First-principles data

compound; symmetry; system; functional; theoretical band gap [eV]; measured
ScAlO3(11-20); No. 161; 7.7 Å film; DFT-PBEsol; 3.67; -
TiBrCl3; No. 1; -; DFT-HSE06; 3.20; -
MoS2; -; two-dimensional crystal; HSE06@PBE; 2.33; -
Ag5PS4Cl2; No. 38; -; HSE06@PBE; 2.45; band gap = 2.71 eV (powder, UV-vis-NIR diffuse reflectance)